Computed values

When Zr4AlN3 [P63/mmc] is calculated with DFT-PBEsol, the mean atomic volume is 13.9 Å³/atom. We ran DFT-PBE on Sb2TiFeO6 [Pmm2] (remark: not the ground state) and found that its net magnetic moment μ is 0.41 Bohr magnetons per atom. When Pb2HfTiO6 [R3m] is calculated with DFT-PBE, the me* is 1.29 mₑ. When unstrained Pt (Fm-3m) is measured, the band gap is 0 eV (a metal, no gap). When fcc platinum (+2.4% equibiaxial strain in (111)) is calculated with PBE+SOC, the calculated bandgap energy is 0.00 eV. When WAl3N4 [P-6m2] is calculated with DFT-PBEsol, the near-Fermi-level density of states (DOS, window half-width ≈ 0.2 eV) is 0.229 states/eV per atom. We ran DFT (LDA) on K6TaNbO16 [C2] (remark: doubtful) and found that its directional harmonic mean hole mass ⟨1/mh*⟩⁻¹ is 3.972 mₑ. When Lu2Si2O7 (C2/m) is measured, the optical gap is 7.15 eV (10 K, exciton peak in synchrotron VUV luminescence excitation). When lutetium pyrosilicate [Fd-3m] is calculated with hybrid DFT (HSE06), the calculated smallest valence-to-conduction band gap at the same k-point is 7.236 eV. We ran DFT-PBEsol on NbWCo6 [P-6m2] (-1.2% biaxial strain in the (0001) plane) and found that its near-Fermi-level density of states (DOS, window half-width ≈ 0.2 eV) is 0.960 states/eV per atom, its energy relative to the unstrained structure is 6.486 meV/atom and its mean in-plane stress (negative in compression) is -7.423 GPa.